First-principles data

Ta3VC2N2 (space group P3m1) by DFT-PBEsol -> density 12.86 g cm⁻³, average distance from each atom to its closest neighbor 2.182 angstrom, a-axis lattice constant 2.933 angstrom, lattice parameter c 11.19 angstrom, mean distance d_avg of the 6 nearest atoms from the Ta site 2.219 angstrom
B2NAs (space group P-3m1) by rev-vdW-DF2 -> density of states N(E) averaged over approximately EF ± 0.2 eV 0.102 states/eV per atom
Ti2Ag (space group I4/mmm), +3% uniaxial strain along [110], other dimensions held by PET-OMat-S (machine-learned potential) (remark: without LO-TO splitting) -> maximum zone-center phonon frequency (no LO-TO splitting) 273 1/cm
NbOS, 2D form, -1.2% equibiaxial in-plane strain by DFT-PBE (remark: doubtful) -> work function 5.9 eV
zinc-blende SiGe (space group F-43m), -0.75% biaxial strain in the (001) plane by DFT-PBEsol -> orientationally averaged effective hole mass (harmonic average) 0.145 m_e, E_strained − E_unstrained 1.146 meV atom⁻¹, average in-plane stress (tensile positive) -1.148 GPa
Sr2Cu5Cd5 (space group P-6m2) by DFT-PBE -> density 6.888 g cm⁻³, average distance from each atom to its closest neighbor 2.748 angstrom, a-axis lattice constant 5.866 angstrom, lattice parameter c 8.536 angstrom, Cu-site bond distance averaged over the first neighbor shell 2.720 angstrom
WAlN2 (space group P3m1) by PET-OMAD-S (machine-learned potential) -> V/N 11 A^3/atom
KSe (space group P-62m), on the lattice of KTe by DFT-PBEsol (remark: doubtful) -> mean electronic dielectric constant ε∞ 3.289, polarization-averaged long-wavelength refractive index 1.813
hexagonal diamond (C) by RPBE -> V/N 6 A^3/atom [experiment: volume 5.56 Å³/atom (diffraction)]
ordered Hf0.5Ti0.5C (space group C2/m) by DFT-PBEsol -> V/N 11 A^3/atom
GaB4N5 (space group R3m) by HSEsol -> theoretical minimum direct energy gap 4.414 eV
Na3Cu5O4 (space group Cm), -1.6% equibiaxial strain in (001) by HSEsol -> theoretical minimum direct energy gap 2.199 eV